Simulation summary

compound  space group  system  theory  remark  result  measured
GeSb₂Se₂Te₂  Imm2  -  GGA-PBE  doubtful: it includes the strain energy of another functional's geometry  formation energy -0.06 eV atom⁻¹  -
BaCaTi2O6  Pmm2  -  GGA-PBE  -  mean atomic volume 13.2 Å3/atom  -
ordered W₀.₂₅Mo₀.₇₅S₂  Pmm2  -  LDA  doubtful: it includes the strain energy of another functional's geometry  formation energy -1.07 eV atom⁻¹  -
lanthanum lutetium indium oxide LaLuIn₂O₆  R32  -  r²SCAN  -  theoretical band gap 3.32 eV  -
BiSeCl  Pnma  at p = 4.5 GPa  BLYP  -  theoretical band gap 1.05 eV  -
orthorhombic MgGeN₂  Pna2₁  (001) in-plane biaxial strain of -2.25%  GGA-PBE  -  average electron effective mass 0.25 m₀  -
lead tin phosphide PbSnP₂  R3m  -  GGA-PBEsol  -  theoretical band gap 0.38 eV  -
cubic perovskite KNiF₃  Pm3̄m  +2.4% strain along [110], no Poisson relaxation  mBJ  -  largest local spin magnetic moment μ_spin 1.858 Bohr magnetons  unstrained KNiF3 (perovskite, Pm-3m): ordered moment = 2.2 μB (for Ni)
tetragonal ZrO₂  -  +1.2% axial strain in the [001] direction  GGA-PBEsol  -  mean atomic volume 11.2 Å3/atom  unstrained ZrO2 (P42/nmc): volume = 11.16 Å³/atom (diffraction)
cinnabar-type HgSe  P3₂21  (0001) in-plane biaxial strain of +0.5%  PBE+D3(BJ)  -  mean atomic volume 26.1 Å3/atom  unstrained HgSe (F-43m): volume = 28.15 Å³/atom (diffraction)
Sc₂Ge₂Te₅  P3̄m1  P3̄m1-ordered, unlike-pair fraction 29%  LDA  -  theoretical band gap 0.64 eV  -
Ga₃AsSb₂  P3m1  -  GGA-PBEsol  -  unit-cell parameter a 4.222 Å; c lattice constant 10.34 Å; crystallographic density Dx 5.489 g/cm3; nearest-neighbor distance averaged over all atoms 2.547 Å  -
2H-WSe₂  -  (0001) in-plane biaxial strain of -1.6%  r²SCAN  -  theoretical band gap 1.02 eV  unstrained WSe2 (P63/mmc): band gap = 1.16 eV (single crystal, indirect, photocurrent spectroscopy)
ordered CdS₀.₅Se₀.₅  P3m1  +2% axial strain in the [0001] direction  GGA-PBE  -  mean atomic volume 28.1 Å3/atom  -
intermetallic TiCoAl₄  R3̄m  -  PET-OMat-S (machine-learned potential)  -  lowest q = 0 optical phonon frequency ν_opt (minus sign if imaginary) 163.5 cm^-1  -
PbSn  Pm-3m  -  WC  -  formation energy 0.04 eV atom⁻¹  -
cubic InAs  F4̄3m  (001) in-plane biaxial strain of -1%  r2SCAN+D4  -  mean atomic volume 27.9 Å3/atom  unstrained InAs (F-43m): volume = 27.79 Å³/atom (diffraction)
lanthanum iron phosphide LaFe₄P₁₂  Im3̄  (001) in-plane biaxial strain of +2.25%  WC  doubtful  density of states within about 0.4 eV of the Fermi energy 0.301 states/eV per atom  -
cadmium zinc telluride Cd₂ZnTe₃  Cm  Imm2 site ordering  GGA-PBEsol  -  theoretical band gap 0.76 eV  -
Na₅NiSO₂  P4/mmm  (100) plane strained biaxially by +2%, remaining dimensions unchanged  GGA-PBE  -  magnetic moment per atom 0.11 μB per atom  -
zinc-blende HgTe  -  -0.8% axial strain in the [110] direction  Stillinger-Weber (force field)  without LO-TO splitting  maximum zone-center phonon frequency (no LO-TO splitting) 172 cm^-1  HgTe (zinc blende, F-43m): highest zone-centre phonon = 116 cm⁻¹ (film, 1.5 K, resonant Raman scattering)
SnGeSi₅C₅  Cm  -  GGA-PBEsol  -  density of states within about 0.4 eV of the Fermi energy 0.153 states/eV per atom  -
Te₂V₂O₉  Fdd2  (001) in-plane biaxial strain of +3%  GGA-PBEsol  -  unit-cell parameter a 6.955 Å; b 28.84 Å; c lattice constant 6.979 Å; crystallographic density Dx 4.755 g/cm3; nearest-neighbor distance averaged over all atoms 1.784 Å; smallest first-neighbour distance of tellurium 1.889 Å  Te2V2O9 (Fdd2): a = 6.794, b = 28.01, c = 7.218 Å (diffraction, on the paper's own axes)
In3GaSe3S  P3m1  -4.5% biaxial strain in the (0001) plane  LDA  -  strain energy Es 34.68 meV per atom; average of the two in-plane principal stresses (tension taken as positive) -5.032 GPa  -
ordered AlAs₀.₅Sb₀.₅  R3m  -  LDA  -  mh* (harmonic average over directions) 0.204 m₀; G_VRH 35.00 GPa; Young's modulus E in the Hill approximation 88.77 GPa; elastic stiffness constant C11 116.0 GPa; elastic stiffness constant C12 39.63 GPa  -
CsCl-type SiRu  Pm-3m  +1.6% biaxial strain in the (001) plane  GGA-PBEsol  -  density of states within about 0.2 eV of the Fermi energy 0.124 states/eV per atom; strain energy Es 11.33 meV per atom; average of the two in-plane principal stresses (tension taken as positive) 9.087 GPa  -
Nb₈CN₇  C2/m  +1% axial strain in the [100] direction  GGA-PBEsol  -  density of states within about 0.4 eV of the Fermi energy 0.273 states/eV per atom; strain energy Es 1.527 meV per atom; tension-positive uniaxial stress 5.016 GPa  -
Na₄SbCoO₅  Cmcm  -  r²SCAN  -  theoretical band gap on the k-point mesh, which may exceed the true gap (0 if below 0.1 eV) 0.00 eV  -
8H-ZnS  P63mc  +1% biaxial strain in the (10-10) plane  GGA-PBEsol  -  mean atomic volume 19.5 Å3/atom  unstrained ZnS (8-layer polytype, P63mc): volume = 19.71 Å³/atom (diffraction)
NaBiZrTiO₆  Cm  -  GGA-PBE  -  mean atomic volume 16.6 Å3/atom  -
ST12 C  -  -  SCC-DFTB (tight binding)  -  mean atomic volume 5.6 Å3/atom  C (Fd-3m): volume = 5.67 Å³/atom (293 K, diffraction)
Al4Se3S  P3m1  -  PBE+D3(BJ)  -  lowest q = 0 optical phonon frequency ν_opt (minus sign if imaginary) 22.18 cm^-1; ε∞ (isotropic average) 6.611; zero-frequency electronic refractive index (directional average) 2.571; birefringence (ne − no) -0.316  -